Task: estimate the DFT-HSE06 result for Sr2NiTeO6 in I4/m.
Answer: theoretical E_gap 3.80 eV
In experiments on Sr2NiTeO6 (C2/m), the optical gap is 3.71 eV (from a Tauc plot for direct transitions, at 298 K, by diffuse reflectance, on a powder).

Task: estimate the DFT-HSE06 result for LuGeTe3 in P-31m.
Answer: theoretical E_gap 1.20 eV

Q: What does DFT-r2SCAN give for La4Zn3Ge in P4/mmm?
A: The theoretical E_gap is 0.00 eV.

Q: What does DFT-HSE06 give for ScNb(PO4)2(SO4) in Cc?
A: The theoretical E_gap is 4.15 eV.

Task: estimate the DFT-HSE06 result for X1 phase Y2SiO5.
Answer: theoretical E_gap 6.52 eV
Experimentally, Y2SiO5 (C2/c) has an optical gap of 6.69 eV (8 K).

Q: What does DFT-r2SCAN give for BaPtGa4 in Pmma?
A: The theoretical E_gap is 0.00 eV.

Q: What does DFT-r2SCAN give for Ni2Pt6Al in C2/m?
A: The theoretical E_gap is 0.00 eV.

Task: estimate the DFT-r2SCAN result for ZrPS in P4/nmm.
Answer: theoretical E_gap 0.00 eV

Q: What does DFT-HSE06 give for MoOI2 in C2/m?
A: The theoretical E_gap is 0.00 eV.

Task: estimate the DFT-HSE06 result for Rb2K2CdAs2 in R-3m.
Answer: theoretical E_gap 1.19 eV

Task: estimate the DFT-HSE06 result for KNaRu2O8 in C2/m.
Answer: theoretical E_gap 1.13 eV

Task: estimate the DFT-HSE06 result for CH6N8O5 in P21/m.
Answer: theoretical E_gap 4.61 eV